[HSE] triclinic Pt3Ru(SO4)4 (space group P-1): calculated Eg = 3.02 eV
[G0W0 with spin-orbit coupling] Sc4SeS5 (space group C2/m): calculated Eg = 1.48 eV
[HSE06+D3] monoclinic CuCdGaS3 (space group Cm): calculated Eg = 1.55 eV
[DD-r2SCANH with spin-orbit coupling] monoclinic LaCO (space group C2/m): calculated Eg = 5.17 eV
[HSE] rhombohedral CdGa4Sb4S (space group R3m): calculated Eg = 0.71 eV
[HSE] trigonal Ca24RhRu5O36 (space group P-3): calculated Eg = 0.08 eV
[r²SCAN] Zr4NiP (space group P4/nbm): calculated Eg = 0.00 eV
[HSE] rhombohedral Na2ICl (space group R-3m): calculated Eg = 4.26 eV
[HSE] monoclinic PbHg2I6 (space group C2/m): calculated Eg = 2.21 eV
[r²SCAN] orthorhombic Ni5Ge (space group Cmme): calculated Eg = 0.00 eV
[r²SCAN] PuPb3 (space group Pm-3m): calculated Eg = 0.00 eV
[r²SCAN] Cd4BeS5 (space group I-4): calculated Eg = 2.04 eV
[HSE] orthorhombic LiCdAsO4 (space group Pnma): calculated Eg = 4.29 eV
[HSE] Ga2Se3 (space group R-3m): calculated Eg = 0.07 eV; vs lab value: Ga2Se3 (β, Cc): band gap = 1.98 eV (300 K, indirect, optical absorption)
[HSE06+D3] hexagonal WS2 (space group P63/mmc): calculated Eg = 1.29 eV; vs lab value: band gap = 1.35 eV (indirect)
[r2SCAN+rVV10] monoclinic Ba2GeTe2Se2 (space group P21/m): calculated Eg = 1.11 eV
[HSE] tetragonal ZnGa2GeN4 (space group I-42m): calculated Eg = 2.95 eV; vs lab value: ZnGa2GeN4 (alloy, P63mc): band gap = 3.02 eV
[HSE] Ag2HgGeSe2S2 (space group C2): calculated Eg = 1.08 eV
[r²SCAN] Zr31CdGa16 (space group Fmm2): calculated Eg = 0.00 eV
[HSE] zinc-blende ZnPo: calculated Eg = 0.47 eV
[HSE] orthorhombic SmTaN2 (space group Pnma) (remark: 4f levels left out): calculated Eg = 0.00 eV
[G0W0 with spin-orbit coupling] Ge3P4 (space group P-43m): calculated Eg = 0.84 eV
[r2SCAN+rVV10] orthorhombic BiSbS3 (space group Pnma): calculated Eg = 1.34 eV
[r²SCAN] L21 Pd2ZrAl: calculated Eg = 0.00 eV; vs lab value: band gap = 0 eV (Heusler, a metal, no gap)